{"compound": "alpha-quartz GeO2", "space_group": "P3221, #154", "system": "substitutional Bi on the Ge site (Bi_Ge), dopant: Bi, 16.7%", "method": "HSE06@PBE", "calculated largest energy gap near the Fermi level [eV]": 2.582, "calculated energy separation between the highest filled and lowest empty states [eV]": 1.294, "M_tot per cell [μB]": 1, "maximum atom-resolved spin moment [μB]": 0.188, "expt.": "undoped GeO2 (hexagonal, quartz type, P3121): band gap 6.6 eV"}
{"compound": "tetragonal TiPbO3", "space_group": "P4mm, #99", "system": "+2% biaxial strain in the (001) plane", "method": "HSEsol", "calculated largest energy gap near the Fermi level [eV]": 2.838, "calculated energy separation between the highest filled and lowest empty states [eV]": 2.838}
{"compound": "Si", "method": "PBEsol0", "calculated largest energy gap near the Fermi level [eV]": 1.955, "calculated energy separation between the highest filled and lowest empty states [eV]": 1.955, "expt.": "band gap 1.11 eV (300 K)"}
{"compound": "SnGe2Te3", "space_group": "Cm", "system": "Bi substituting for Sn, 1 in 4", "method": "PW91", "calculated largest energy gap near the Fermi level [eV]": 0.372, "calculated energy separation between the highest filled and lowest empty states [eV]": 0.000}
{"compound": "GeSi3O8", "space_group": "P2/m", "system": "Bi substituting for Si (site 2 of 2), 1 in 12", "method": "PBE", "calculated largest energy gap near the Fermi level [eV]": 1.768, "calculated energy separation between the highest filled and lowest empty states [eV]": 0.138}
{"compound": "AlGa2N3", "space_group": "Cm, #8", "method": "PBE+D3(BJ)", "calculated largest energy gap near the Fermi level [eV]": 2.675, "calculated energy separation between the highest filled and lowest empty states [eV]": 2.675, "expt.": "AlGa2N3 (alloy, P63mc): band gap 4.09 eV (film, photoluminescence peak)"}
{"compound": "sulvanite Cu3NbS4", "space_group": "P-43m", "system": "P substituting for S, 25% P", "method": "rSCAN", "calculated largest energy gap near the Fermi level [eV]": 1.627, "calculated energy separation between the highest filled and lowest empty states [eV]": 0.000}
{"compound": "wurtzite InP", "space_group": "P63mc, #186", "system": "substitutional Te on the P site (Te_P), 1 in every 18 substituted", "method": "PBE+D3(BJ)", "calculated largest energy gap near the Fermi level [eV]": 0.606, "calculated energy separation between the highest filled and lowest empty states [eV]": 0.000, "expt.": "InP (P63mc): band gap 1.42 eV (nanostructure, 300 K, photoluminescence)"}